At the r2SCAN+SOC level, a neutral tungsten vacancy (VW) in Mo5WC3 [Cm, no. 8] (36 atoms per supercell) shows a density of states N(E) averaged over approximately EF ± 0.4 eV of 0.477 states/eV per atom.

At the r2SCAN+SOC level, a neutral silicon vacancy (VSi) in CuRhIrSi [F-43m, no. 216] (32-atom cell, chemical potentials of the pure elements) shows an E_form of 3.8 eV.

At the DFT-r2SCAN level, Ga2InAsSb2(010) surface [Cm, no. 8] (slab thickness = 6.5 Å) shows an electron affinity (EA) of 4.5 eV.

At the r2SCAN+rVV10 level, MoV(110) surface [Pm-3m, no. 221] (slab thickness = 6.4 Å) (remark: doubtful: it includes the strain energy of another functional's geometry) shows a specific surface energy of 3.3 J/m^2.

According to DFT-r2SCAN, GaAuS2(11-20) surface [R-3m, no. 166] (slab thickness = 5.4 Å) (remark: doubtful: the cell's symmetry or starting geometry may have kept it from a lower structure) has an ionization potential of 6.1 eV.

According to PBEsol+DMFT, a sheet of VCdI4 [C2/m] (1 layer) has a largest long-lived d-shell local moment in the paramagnetic state of 3.029 Bohr magnetons and a maximum instantaneous local moment of a d shell of 3.121 Bohr magnetons.

According to DFT-r2SCAN, Sb substituting for S in CdHg3STe3 [Amm2] (1 in 4) has an energy of substitution of 1.1 eV.

According to DFT-PBEsol, TaIrCoAl [P4mm] has a density of states N(E) averaged over approximately EF ± 0.4 eV of 0.634 states/eV per atom.

According to DFT-HSE06, AlGa2As3(100) surface [C2, no. 5] (slab thickness = 18.0 Å) has a calculated band-gap energy of 1.5 eV.

According to DFT-PBEsol, Zn4Au4Sr3Ba3As8 [C2/m, no. 12] has a calculated band-gap energy of 0.0 eV.

At the DFT-PBEsol level, GaInNi4Zr2(10-10) surface [P-3m1, no. 164] (slab thickness = 10.8 Å) shows a specific surface energy of 2.3 J/m^2.

According to DFT-r2SCAN, In2RaP2 [P63/mmc, no. 194] has a length of lattice vector a of 4.225 Å and a c lattice constant of 18.80 Å.

At the DFT-HSE06 level, LaBaSi2(100) surface [Cmcm, no. 63] (slab thickness = 6.8 Å) shows a density of states N(E) averaged over approximately EF ± 0.2 eV of 0.632 states/eV per atom.

According to r2SCAN+SOC, a phosphorus dopant on an arsenic site (PAs) in SnLa4AsS2 [P2/m, no. 10] (1/4 substitution) (remark: doubtful: it includes the strain energy of another functional's geometry) has an energy of substitution of 0.0 eV.

At the DFT-r2SCAN level, VTaHfC2 [R3m, no. 160] shows a density of states N(E) averaged over approximately EF ± 0.4 eV of 0.437 states/eV per atom.

At the DFT (LDA) level, a 2D form of PtVS2Se2 [C2/m, no. 12] (layer count 1) shows a magnetic moment of 0.1 μB/atom.

According to SOGGA, InHg2CsSe4(100) surface [I222, no. 23] (slab thickness = 13.7 Å) has an electron affinity (EA) of 3.5 eV.

At the DFT-r2SCAN level, MoNbTa2S8 [Pmm2, no. 25] shows a density of states N(E) averaged over approximately EF ± 0.4 eV of 0.514 states/eV per atom.

According to DFT-PBEsol, a sulfur dopant on a fluorine site (SF) in AgAuF6 [P312, no. 149] (1/18 substitution) has a net spin magnetization integrated over the cell of 1 Bohr magnetons and a highest spin moment of any atom of 0.612 Bohr magnetons.

At the vdW-DF3-opt2 level, La4SbSe3 [I4/mmm, no. 139] shows a density of states N(E) averaged over approximately EF ± 0.4 eV of 0.539 states/eV per atom.

According to DFT-PBEsol, a hafnium dopant on a vanadium site (Hf_{V}) in WV6Si [Pm-3, no. 200] (1/24 substitution) has a density of states N(E) averaged over approximately EF ± 0.4 eV of 0.968 states/eV per atom.

At the r2SCAN+D3(BJ)-ATM level, ZnAg6Ca2(10-10) surface [P-3m1, no. 164] (slab thickness = 10.1 Å) (remark: doubtful) shows a density of states N(E) averaged over approximately EF ± 0.2 eV of 0.391 states/eV per atom.

According to BEEF-vdW, a gold dopant on a palladium site (AuPd) in In7Pd3 [Im-3m, no. 229] (1/12 substitution) (remark: doubtful) has a density of states N(E) averaged over approximately EF ± 0.4 eV of 0.227 states/eV per atom.

In experiments on Nb3Ge (Pm-3n), the volume is 17.25 Å³/atom (diffraction). At the DFT-PBEsol level, Nb3Ge [Cmcm, no. 63] shows a mean atomic volume of 17 Å³/atom.